With SevenNet-0 (machine-learned potential), we obtain for barium chromate(V) (Ba₃Cr₂O₈) (R3̄m, no. 166) ((101̄0)-plane biaxial strain: +1.5%) an atomic volume of 17 Å^3/atom. Measurements on unstrained Ba3Cr2O8 (R-3m) find a volume of 15.68 Å³/atom (296 K, diffraction). Calculations on Al₈As₃Sb₅ (R3m, no. 160) (external pressure of 2 GPa) with DFT-PBEsol yield an atomic volume of 26 Å^3/atom. With TM, we obtain for SrIr₂SiGe (I4mm, no. 107) an atomic volume of 18 Å^3/atom. With DFT-PBEsol, we obtain for Cu₂CdSiTe₄ (Ama2, no. 40) an atomic volume of 27 Å^3/atom. With DFT-PBEsol, we obtain for palladium monosilicide (PdSi) (F4̄3m, no. 216) an atomic volume of 19 Å^3/atom. Measurements on PdSi (Pnma) find a volume of 14.65 Å³/atom (diffraction). Calculations on Pb₃WO₆ (Fm3̄m, no. 225) (external pressure of 3 GPa) with PET-MAD-S 1.6 (machine-learned potential) yield an atomic volume of 15 Å^3/atom. With rVV10, we obtain for carbon (C) (R3̄m, no. 166) an atomic volume of 9 Å^3/atom. Experiment gives C (Fd-3m) a volume of 5.67 Å³/atom (293 K, diffraction). Calculations on Hf5Pd (Cmmm) (+1% uniaxial strain along [100]) with PET-OMAD-S (machine-learned potential) yield an atomic volume of 20 Å^3/atom. Calculations on InNi₄ (Immm, no. 71) ((010)-layered antiferromagnetic order) with DFT-PBEsol yield an atomic volume of 12 Å^3/atom. Calculations on Fe5Ga2Si (I4/mmm) (+0.75% biaxial strain in the (001) plane) with DFT-PBEsol yield an atomic volume of 11 Å^3/atom. With DFT-PBEsol, we obtain for ScAgCuAl (F4̄3m, no. 216) an atomic volume of 16 Å^3/atom. With DFT-r2SCAN, we obtain for Tl₅Br₄I (C2/m, no. 12) ((001)-plane biaxial strain: +1.5%) an atomic volume of 39 Å^3/atom. With DFT-r2SCAN, we obtain for Ca2HfNb3Ir4 (C222) an atomic volume of 21 Å^3/atom. With DFT (LDA), we obtain for Sr2SOCl2 (C2) an atomic volume of 23 Å^3/atom. With PET-MAD-S 1.6 (machine-learned potential), we obtain for RuGa (Immm, no. 71) an atomic volume of 14 Å^3/atom. In the lab, RuGa (Pm-3m) shows a volume of 13.64 Å³/atom (diffraction). Calculations on AlMnPd₆ (P4/mmm, no. 123) with DFT-r2SCAN yield an atomic volume of 15 Å^3/atom. Calculations on Ni₇Cu₂ (P3̄1m, no. 162) (external pressure of 12 GPa) with PET-OMat-S (machine-learned potential) yield an atomic volume of 10 Å^3/atom. With MACE-MPA-0+D3(BJ) (machine-learned potential), we obtain for Cu2ZnSnS4 (I-4) (-2.4% uniaxial strain along [110]) an atomic volume of 19 Å^3/atom. Measurements on unstrained Cu2ZnSnS4 (I-4) find a volume of 20.02 Å³/atom (293 K, diffraction). With BEEF-vdW, we obtain for AuPbTeF (P4/nmm, no. 129) an atomic volume of 24 Å^3/atom. With SCAN, we obtain for LaYAl2O6 (R32) an atomic volume of 10 Å^3/atom. Calculations on sulfur dioxide (SO₂) (Aea2, no. 41) with HSE06+D3 yield an atomic volume of 19 Å^3/atom. Measurements on it find a volume of 18.45 Å³/atom (143 K, diffraction). Calculations on Ba₂PtNiO₆ (Fm3̄m, no. 225) with MACE-MPA-0 (machine-learned potential) yield an atomic volume of 14 Å^3/atom. With DFT-HSE06, we obtain for BeRuSi (I4mm) an atomic volume of 11 Å^3/atom. With DFT-r2SCAN, we obtain for In₅GaNAs₅ (Cm, no. 8) an atomic volume of 25 Å^3/atom.